Crystal, Symmetry, Case, Functional, Remark, Result, expt.
SrAl₂O₄ (strontium aluminate), P2₁/m, -, r2SCAN, doubtful, hole mass (harmonic mean over directions) 1.059 m_e, -
MoAu₈, I4/mmm, -, HSE06, -, energy of formation 0.2 eV/atom, -
TiPdGe, P63/mmc, -, r2SCAN, -, volume 15 Å³/atom, "TiPdGe (P-62m): volume = 15.52 Å³/atom (293 K, diffraction)"
In₃Al₂P₃Sb₂, Imm2, -, r2SCAN+D3(BJ), -, mean electron mass 0.12 m_e, -
NaYIn2Br6, R3, -, PBEsol, -, static permittivity 12, -
TlSnGaF6, P3, -, rVV10, -, energy of formation -2.4 eV/atom, -
AuAs, P-3m1, -, PBEsol, doubtful, mean Fermi velocity 8.189 10⁵ m/s, -
ordered In₀.₅Al₀.₅N, I4̄2d, -1.5% strain applied along the [001] axis, revPBE0, -, theoretical smallest direct gap 3.220 eV, "In0.5Al0.5N (alloy, wurtzite, P63mc): optical gap = 2.56 eV (film, sputtered on sapphire, degenerate n-type 10^20-10^21 cm-3, Burstein-Moss shifted)"